crystal & symmetry & functional & volume [Å³ per atom] & observed \\
\hline
F1 Lu1 O3 Se1 & P2$_1$/m & SevenNet-l3i5 (machine-learned potential) & 16.2 & - \\
D03 Mg$_3$Pr & - & MACE-MPA-0 (machine-learned potential) & 25.4 & volume = 25.48 Å³/atom (diffraction) \\
Ag1 Ba1 Mg2 Si1 & Fmm2 & r²SCAN & 25.1 & - \\
O4 Ti1 V1 & P2$_1$2$_1$2$_1$ & MACE-MPA-0 (machine-learned potential) & 11.0 & - \\
RbZnAuTe2 & Cmme & MACE-MPA-0 (machine-learned potential) & 35.1 & - \\
Mo1 O4 Sr1 & I4$_1$/amd & MS0 & 17.0 & Mo1 O4 Sr1 (I41/a): volume = 14.59 Å³/atom (diffraction) \\
Al5 P2 Sb3 & Imm2 & r²SCAN & 25.5 & - \\
H2 Pd1 Rb2 & I4/mmm & PET-OMat-S (machine-learned potential) & 24.5 & - \\
F4 K1 Mn1 & P2$_1$/c & PBEsol & 14.3 & volume = 14.15 Å³/atom (293 K, diffraction) \\
Ag1 Ca1 La1 Te3 & P2$_1$/m & r²SCAN & 31.9 & - \\
Cd3 Hf4 Pt4 Zn1 & P-1 & PBEsol & 17.9 & - \\
S1 Se1 Sr3 Te1 & P2/m & r²SCAN & 32.1 & - \\
Se4 Sn1 Ti1 & P2/c & r2SCAN+D3(BJ) & 24.5 & - \\
Ba3Sc4O9 & R-3m & PBEsol & 14.2 & - \\
ScRhCoSi2 & I-4m2 & r²SCAN & 14.5 & - \\
BaCuSn & C2/m & PET-MAD-S 1.6 (machine-learned potential) & 29.8 & - \\